Crystal, Symmetry, System, experiment, Functional, Remark, Result
BaMgAg2In2, No. 164, -, -, SG4, -, ΔEf -0.28 eV per atom
KLu2FeS6, No. 148, -, -, r2SCAN meta-GGA, -, lowest zone-centre optic mode frequency (negative when imaginary) 26.67 1/cm
Zr2Ta2CN, P2/m, -, -, DFT (PBEsol), -, longitudinal sound velocity vl (polycrystalline) 5.402 km/s; S-wave velocity of the polycrystalline material 2.851 km/s; Debye temperature derived from elastic moduli 387.5 K
NiCo2SiGe, No. 187, at 6 gigapascals, -, PET-OMat-S (machine-learned potential), -, atomic volume 12.0 A^3/atom
CsPb2F5, I4/mmm, -, -, DFT (PBEsol), -, lowest zone-centre optic mode frequency (negative when imaginary) 46.69 1/cm; average ε∞ 3.342; directionally averaged long-wavelength refractive index 1.828; birefringence (ne − no) -0.113
RuPt, No. 164, -, -, PET-OMat-S (machine-learned potential), -, ΔEf 0.00 eV per atom
ZrNb3S8, No. 164, -, -, r²SCAN+D3(BJ), -, calculated density 4.331 g/cm3; average nearest-neighbor distance ⟨dNN⟩ 2.485 Å; lattice parameter a 6.876 Å; cell parameter along the c axis 5.866 Å; mean Nb-site bond distance (CN = 6) 2.482 Å
SrThCl6, No. 148, -, -, DFT (PBEsol), -, lowest zone-centre optic mode frequency (negative when imaginary) 48.03 1/cm
RbNaTe, No. 129, -, -, evGW0@r²SCAN, -, theoretical Eg (direct) 3.809 eV
rock-salt GaTe, Fm-3m, "-3% uniaxial strain along [111], other dimensions held", -, DFT-LDA, -, density of states within about 0.2 eV of the Fermi energy 0.366 states/eV per atom; mean carrier speed at the Fermi energy 12.27 10⁵ m/s; strain energy Es 5.880 meV atom⁻¹; uniaxial stress (tension positive) -2.740 GPa
ScAlN2, No. 156, -0.8% equibiaxial strain in (0001), -, r2SCAN meta-GGA, -, strain perpendicular to the (0001) plane 0.832 %
W3MoS4Te4, No. 156, "ε_biax = -3% in the (0001) plane, all other strains zero", -, r²SCAN+D3(BJ), without LO-TO splitting, highest-frequency Γ mode without LO–TO splitting 437 1/cm
Cu2InSb2, No. 164, -, -, r2SCAN meta-GGA, -, c-axis resistivity–mean free path product 18.65 10⁻¹⁶ Ω m²
monoclinic Nb6C5, No. 12, -, "a = 5.447, b = 9.435, c = 5.447 Å (diffraction, on the paper's own axes)", r2SCAN meta-GGA, -, lattice parameter a 5.492 Å; unit-cell parameter b 9.490 Å; cell parameter along the c axis 5.479 Å; calculated density 7.626 g/cm3; average nearest-neighbor distance ⟨dNN⟩ 2.145 Å; interaxial angle β in the conventional cell 109.7 degrees
Pb5C4Ge, I-4m2, -, -, r2SCAN meta-GGA, -, density of states within about 0.2 eV of the Fermi energy 0.133 states/eV per atom
Mg3CdCu2, No. 123, -, -, r²SCAN+SOC, -, density of states within about 0.2 eV of the Fermi energy 0.269 states/eV per atom
VCo3Se4, No. 215, -, -, DFT-LDA, -, ΔEf -0.40 eV per atom
La2Br4ICl, Amm2, -, -, r2SCAN meta-GGA, -, atomic volume 33.8 A^3/atom
Cu2Si, No. 189, -, -, HSE06 hybrid DFT, -, theoretical energy band gap 0.00 eV
Li2PtSb, No. 216, -, -, WC, -, ΔEf -0.68 eV per atom
HgPb3S4, No. 215, -, -, HSE06 hybrid DFT, -, theoretical energy band gap 0.67 eV
ZnMoO4, No. 88, -, "ZnMoO4 (wolframite, P2/c): band gap = 3.22 eV", BLYP, -, theoretical energy band gap 1.64 eV
Ga2AlPAs2, No. 44, -, -, GW (G0W0@r²SCAN), -, theoretical energy band gap 2.00 eV
Hg4CdSe2Te3, No. 44, +1% equibiaxial strain in (010), -, HSE06 hybrid DFT, -, strain energy Es 1.487 meV atom⁻¹; mean in-plane normal stress in the tension-positive convention 0.698 GPa